Computed values

## adsorbed BHCl2 on Ni(111)
rev-vdW-DF2 results
remark: this method missed its lab check
binding energy to the surface (negative if bound): -1.52 eV
formation energy relative to HCl(g), BH3(g) and H2(g): -3.30 eV

## Si(100)-(2×1), with one F on each dimer atom, etch step (*Si)2(*SiF)SiF + HF(g) → (*Si)(*SiF)SiF2 + *SiH (HF breaking the Si-Si back bond; doped with P; P in place of a subsurface Si, two bonds from the site), 1.18 nm² cell
transition-state theory on HSE06-D3(BJ)//r2SCAN+rVV10 results
remark: r2SCAN+rVV10 missed its lab check on barriers; a state is metallic, and so sensitive to the k-mesh; for very heavy doping, and the dopant's effect is uncertain by about 0.1 eV; its electronic state is in doubt
log10 reaction rate (s⁻¹ per free site, from gas, 1 Torr, 25 °C): -20.0
log10 reaction rate (s⁻¹ per free site, from gas, 1 Torr, 250 °C): -10.1
log10 reaction rate (s⁻¹ per free site, from gas, 1 Torr, 600 °C): -4.7
log10 of the forward rate constant (s⁻¹) at 25 °C, starting from the adsorbed reactant: -15.8
log10 of the forward rate constant (s⁻¹) at 250 °C, starting from the adsorbed reactant: -3.7
log10 of the forward rate constant (s⁻¹) at 600 °C, starting from the adsorbed reactant: 2.7

## zinc-blende CdS (space group F-43m), In on Cd's site
DD-RSH-CAM results
remark: a further charge may be stable; this method missed its lab check
upper limit of the stable charge-state range: 1 e
q_min (lowest stable charge state): 0.00 e

## gas-phase reaction Sn(NHMe)4 → Sn(NHMe)3 + NHMe
ωB97M-V//PBE0-D3(BJ) results
remark: not checked against measurements
BDE at 298 K: 268.4 kJ/mol
ΔG_rxn at 298 K and 1 bar: 214 kJ/mol
ΔG_rxn at 500 K and 1 bar: 176 kJ/mol
ΔG_rxn at 700 K and 1 bar: 138 kJ/mol

## beta-silicon nitride, complex formed by a vacant nitrogen site and phosphorus incorporated on the silicon sublattice, charge -3, spin 1/2, on the N site with 3 Si at a mean 1.74 Å, about Cs symmetry, nucleus: Si with 4 N at 1.72 to 1.74 Å, 4.52 Å from the atom with the most spin, mean of 2 alike
PBEsol on HSE06 geometries results
remark: its atoms moved far from the named sites; the isotropic part lacks core polarization
²⁹Si a_iso: -19.3 MHz
²⁹Si dipolar hyperfine coupling T (A∥ = a_iso + 2T): -1.16 MHz

## surface obtained by adsorbing 2.5 HBr per nm² on bare a-HfO2, removal of one surface atom as H2O(g), surface unit cell of 1.20 nm²
r2SCAN+rVV10 results
remark: not checked against measurements; a rebuilt layer, which a real surface needn't reach; an upper bound; one patch of a glass that a learned potential made
energy cost of removal at the easiest site found, with any ligands abstracted from the surface: 1.59 eV

## SiMe3(NMe2) adsorbed on θ-TaN(0001), with a full layer of NH in the places of the next N, adsorbed as the whole molecule, 1.12 per square nanometre
r2SCAN+rVV10 results
remark: an idealized termination
Bader charge on the adsorbate (net, positive for electron loss): 0.00 e
change in work function on adsorption (ΔΦ): -0.13 eV

## CO-precovered Rh(111) (4.0 CO per nm²) with adsorbed CHCHCHC(CH)CHC, 1.01 nm² surface supercell
rev-vdW-DF2 results
remark: this method missed its lab check on clean surfaces
formation energy w.r.t. CH4(g) + H2(g): 6.52 eV
ΔΔE_ads vs. clean surface (positive = weaker binding): -0.08 eV

## non-crystalline In2O3, In atom (bonded to 4 O; to 5 O without the defect; 2.19 Å from the defect) at an O vacancy (charge +2; the missing O was bonded to 4 In; nearest metals In at 2.2 Å, In at 2.3 Å, In at 2.3 Å, In at 2.7 Å and In at 3.6 Å)
HSE06 on r2SCAN geometries results
remark: such values missed their lab check, which had only other elements; a learned potential made the glass; includes a lasting rearrangement of the glass; the sign means little, as η is near 1
¹¹⁵In NMR quadrupolar coupling parameter C_Q: -206 MHz

## one Ne atom on free-standing monolayer 1H-MoS2 with one Mo vacancy
HSE06-D3(BJ) on r2SCAN+rVV10 geometries results
remark: r2SCAN+rVV10 missed its lab check on the few such cases measured; partly strain, at r2SCAN+rVV10's lattice constant
permeation transition-state energy relative to the gas phase: 2.23 eV
translocation barrier measured from the physisorption minimum: 2.28 eV
barrier height from the potential well within the aperture to the top of the permeation energy profile: 0.62 eV

## HF-mediated Ga–As bond scission in the GaAs model cluster Ga(OH)2(H2O)-AsH2 in water, with 3 extra explicit water molecules and 1 M etchant, route where the new group first attaches to the metal
LC-ωPBE-D3(BJ)/SMD//B3LYP-D4 results
remark: this method missed its lab check; the change with temperature is unreliable; the metal has fewer neighbors than in many solids, so may react far more easily than its film; the metal may hold too few waters; ωB97M-V's barriers on metals are below measured ones
lg(k/s⁻¹) per bond from Eyring theory at 80 °C and c(etchant) = 1 mol/L: 2.8

## 3C-silicon carbide (space group F-43m, No. 216), scandium incorporated on the carbon sublattice, q = +3, Sc relaxed into a vacancy–Sc_i-like complex, phonon–electron scattering omitted, n_def = 1 × 10^20 cm^-3
r2SCAN + T-matrix and Boltzmann transport results
remark: this method missed its lab check on dopants that give free carriers; the defect's scattering is probably a little low; rough, as an atom is too loosely held to be harmonic
κ_lat at room temperature with the defect modeled as a pure force-constant perturbation: 165 W m⁻¹ K⁻¹

## non-crystalline In–Ga–Zn oxide with [In]:[Ga]:[Zn] = 4:2:3, O atom (bonded to 2 In, 1 Ga and 1 Zn at 1.94 to 2.20 Å), defect-free, melt-quenched sample 3
HSE06 on r2SCAN geometries results
remark: such values missed their lab check; a learned potential made the glass
¹⁷O C_Q: -3.28 MHz

## transfer of the acetylacetonate ligand from adsorbed Al(acac)I to the Al/Co-terminated CoAl(110) surface to give adsorbed AlI, acac: acetylacetonate
harmonic transition-state theory on optB88-vdW//rev-vdW-DF2 results
remark: the same calculation in rev-vdW-DF2 missed its lab check on barriers; the saddle has no imaginary mode on a rigid slab; DFT didn't follow the whole path
log10 of the reverse rate constant in s⁻¹ at 300 °C, per site at unit coverages: 10.9

## IrSi (space group Pnma), (102) surface, outer planes as cut: Si/Ir/Si/Si at depths of 0.0/0.3/0.4/0.7 Å, axes: 5.6 × 3.3 × 6.3 Å
optB88-vdW//rev-vdW-DF2 results
remark: not checked against measurements
WF: 4.97 eV
experiment: IrSi (Pnma): work function = 5.08 eV (photoemission in UHV)

## the gas-phase protolysis ZnCl2 + HI → ZnClI + HCl
ωB97X-D3(BJ) results
Zn–Cl bond distance (reacting bond, first reactant): 2.08 Å
Mayer bond order (MBO) of the reactive Zn–Cl bond in the first reactant: 1.10
Hirshfeld charge of Zn in the first reactant: 0.56 e
R_H–I (reacting bond in reactant 2): 1.61 Å
Mayer bond order (MBO) of the reactive H–I bond in the second reactant: 0.99

## non-crystalline Ga2O3, O atom (bonded to 4 Ga; to 3 Ga without the defect; 3.27 Å from the defect) at an O vacancy (charge +2; the missing O was bonded to 3 Ga; nearest metals Ga at 2.0 Å, Ga at 2.1 Å, Ga at 2.7 Å, Ga at 3.0 Å and Ga at 3.0 Å)
r2SCAN results
remark: such values missed their lab check; a learned potential made the glass
¹⁷O C_Q: 3.45 MHz
asymmetry η_Q of the quadrupole coupling tensor: 0.55

## hydroxylated m-ZrO2(-111) [4.5 bridging OH nm⁻²], etch step *Zr + *OH + HCl(g) + H2O(g) → *Zr-Cl + H2O(g) + H2O(g) (HCl turning OH into H2O, with H2O as the proton's relay), surface unit cell of 1.33 nm²
HSE06-D3(BJ)//r2SCAN+rVV10 results
remark: not checked against measurements; a better way to the gas may need less
energy change on desorption of both gaseous products: 2.24 eV

## zinc-blende InP (space group F-43m), interstitial Ni
DD-RSH-CAM results
remark: a lower state may be missing; less sure for a partly filled d or f shell; this method missed its lab check
trap level E_t − E_v (2+/+): 0.70 eV
trap depth E_c − E_t (2+/+): 0.75 eV

## gas-phase reaction GeF4(OH2) → GeF4 + H2O
CCSD(T)//PBE0-D3(BJ) results
remark: not checked against measurements
BDE at 298 K: 24.4 kJ/mol

## gas-phase reaction SeH(OSiMe3) → Se + SiMe3(OH)
PBE0-D3(BJ) results
magnitude of the imaginary frequency at the transition state: 1546 cm^-1
d(Se-H) of the breaking bond in the transition state: 1.588 Å
d(Se-O) of the breaking bond in the transition state: 1.982 Å
O-H distance of the forming bond at the TS: 1.304 Å

## non-crystalline In–Ga–Zn oxide with [In]:[Ga]:[Zn] = 3:1:1, In atom (bonded to 6 O at 2.06 to 2.51 Å), defect-free, melt-quenched sample 2
HSE06 on r2SCAN geometries results
remark: such values missed their lab check, which had only other elements; a learned potential made the glass
¹¹⁵In NMR quadrupolar coupling parameter C_Q: -305 MHz

## alpha-quartz SiO2 (space group P3221), Ir on Si's site, charge 0, spin 3/2, about C1 symmetry
HSE06 results
sum of Ir atomic spin populations: 1.90 electrons
sum of O atomic spin populations: 1.06 electrons
sum of Si atomic spin populations: 0.04 electrons

## non-crystalline In–Ga–Zn oxide with [In]:[Ga]:[Zn] = 2:3:1, O atom (bonded to 1 In and 2 Ga; 2.65 Å from the defect) at an O vacancy holding one H (charge +1; as H on metal; the missing O was bonded to 1 In, 2 Ga and 1 Zn; nearest metals Ga at 2.0 Å, Ga at 2.2 Å, Zn at 2.2 Å, In at 2.6 Å and Ga at 2.9 Å)
HSE06 on r2SCAN geometries results
remark: such values missed their lab check; a learned potential made the glass; includes a lasting rearrangement of the glass
¹⁷O C_Q: 5.32 MHz

## bare NiAl(110), Cl atom (bonded to Ta) of intact adsorbed TaCl5, coverage 1.08 per nm²
RPBE ΔSCF on r2SCAN+rVV10 geometries results
remark: not checked against measurements; a charge-transfer final state, so the main line may lie higher
Cl 2p3/2 CLS w.r.t. Ta-bound Cl in TaCl5(g) (heavy-neighbour distance 2.27 Å, adsorbate-free surface WF added): -3.78 eV

## low-density amorphous InGaZnO4 (5.53 g/cm³), O atom (bonded to 3 In and 1 Ga; 3.32 Å from the defect) at an O vacancy holding one H (charge +1; as H on metal; the missing O was bonded to 4 In; nearest metals In at 2.2 Å, In at 2.3 Å, In at 2.5 Å, In at 2.5 Å and Ga at 3.5 Å)
HSE06 on r2SCAN geometries results
remark: such values missed their lab check; a learned potential made the glass
¹⁷O C_Q: -1.64 MHz

## Si substituting for Al at the Σ5 (210)[001] symmetric tilt grain boundary in RuAl with the CsCl structure, 1.19 nm² per solute atom
PBEsol results
remark: not checked against measurements
Rice-Wang change in work of separation per solute atom, solute at its most stable site on either fracture surface (negative if embrittling): 0.27 eV

## adsorbed CH3O on Ir(211)
r2SCAN+rVV10//rev-vdW-DF2 results
remark: the same calculation in rev-vdW-DF2 missed its lab check
formation energy relative to CH4(g), H2O(g) and H2(g): 0.21 eV

## elementary step Mo(N(CH3)2)2* → Mo(N(CH3)2)* + N(CH3)2* on molybdenum (321)
rev-vdW-DF2 results
remark: this method puts whole depositions too far uphill
reaction energy with each species adsorbed separately: -0.42 eV

## adatom of Mo on the S face of free-standing Janus 2H-MoSSe monolayer
rev-vdW-DF2 results
remark: the same atoms are lower as another defect; such values missed their lab check
trap level E_t − E_v (+/0): 0.86 eV
trap depth E_c − E_t (+/0): 0.76 eV
charge-state transition energy E(+1/0) on the absolute vacuum scale: -5.01 eV
trap level E_t − E_v (0/-): 1.64 eV
trap depth E_c − E_t (0/-): -0.03 eV
charge-state transition energy E(0/-1) on the absolute vacuum scale: -4.22 eV

## half-Heusler NiSbZn
RPBE results
remark: not checked against measurements
squared intraband plasma frequency in energy units, ħ²ω_p²: 38.9 eV²

## gas-phase reaction of Al(N(CH3)2)3 with SiH4 to form Al(N(CH3)2)2(SiH3) and HN(CH3)2
transition-state theory with Eckart tunneling on ωB97M-V//ωB97X-D3(BJ) results
remark: not checked against measurements
log10 of the bimolecular rate constant in cm³/(molecule·s) at 100 °C (high-pressure limit): -27.7
log10 of the bimolecular rate constant in cm³/(molecule·s) at 200 °C (high-pressure limit): -24.6
log10 of the bimolecular rate constant in cm³/(molecule·s) at 300 °C (high-pressure limit): -22.4
log10 of the bimolecular rate constant in cm³/(molecule·s) at 400 °C (high-pressure limit): -20.9